Simulation summary

According to r2SCAN+D4, γ-indium monoselenide (R3m, No. 160) has a volume per atom of 29.8 Å³ per atom.

At the r2SCAN level, SrCaIn2Al2Te8 (P422, No. 89) shows a volume per atom of 34.9 Å³ per atom.

According to PBEsol, Ba2Zn4Si3GeO14 (Pm, No. 6) has a volume per atom of 14.3 Å³ per atom.

According to PBEsol, Sc8Pd4AgHgIn2 (P2/m, No. 10) has a volume per atom of 19.2 Å³ per atom.

According to HSE06, La2BiSn3O6Br3 (Cm, No. 8) has a volume per atom of 20.0 Å³ per atom.

At the PBEsol level, NbAg3 (Fm-3m, No. 225) shows a volume per atom of 16.8 Å³ per atom.

At the PBE0 level, Mg3HgTe2Se2 (Cmm2, No. 35) shows a volume per atom of 30.4 Å³ per atom.

At the PBEsol level, Cs2GeCl4Br2 (I4/mmm, No. 139) shows a volume per atom of 30.7 Å³ per atom.

According to optB88-vdW, W6PdIr (Pm-3, No. 200) has a volume per atom of 15.9 Å³ per atom.

At the MACE-MPA-0 (machine-learned potential) level, MgHg4SeTe4 (Imm2, No. 44) shows a volume per atom of 35.2 Å³ per atom.

At the PET-MAD-S 1.6 (machine-learned potential) level, ZnSnPSb (Cc, No. 9) shows a volume per atom of 26.7 Å³ per atom.

At the PBEsol level, SrB2PbS6 (P-1) shows a volume per atom of 23.4 Å³ per atom.

According to rev-vdW-DF2, SnBiTe3 (P-31m) has a volume per atom of 35.9 Å³ per atom.

At the MACE-MPA-0 (machine-learned potential) level, Hf2CuGe (P21/m, No. 11) shows a volume per atom of 17.6 Å³ per atom.

At the r2SCAN level, Ca6Mg5Al (Immm, No. 71) shows a volume per atom of 30.2 Å³ per atom.

According to PBEsol, Hf4CN (Cmmm) has a volume per atom of 15.5 Å³ per atom.

According to r2SCAN, InAlSe2 (C2/c, No. 15) has a volume per atom of 27.4 Å³ per atom.

According to MACE-MPA-0+D3(BJ) (machine-learned potential), K3NbO2S2 (Fmm2, No. 42) (remark: doubtful: it relaxed to a cell whose proportions differ from the given one's by over 8%) has a volume per atom of 24.6 Å³ per atom.

At the LDA level, Mg6Sb2N (Fm-3m) shows a volume per atom of 19.0 Å³ per atom.

According to PET-OMat-S (machine-learned potential), LaPdZn2Si (Imm2, No. 44) has a volume per atom of 19.2 Å³ per atom.

At the r2SCAN+D4 level, cristobalite silica (P41212, No. 92) shows a volume per atom of 13.7 Å³ per atom. When it is measured, the volume is 14.40 Å³/atom (338 K, diffraction).

According to SevenNet-0 (machine-learned potential), La2LuNbO7 (Ama2, No. 40) has a volume per atom of 14.4 Å³ per atom.

According to HSE06, Cs2Cd2SPo2 (C2/m, No. 12) has a volume per atom of 40.2 Å³ per atom.

At the WC level, Cd2Pb2PAs3 (C2) shows a volume per atom of 29.2 Å³ per atom.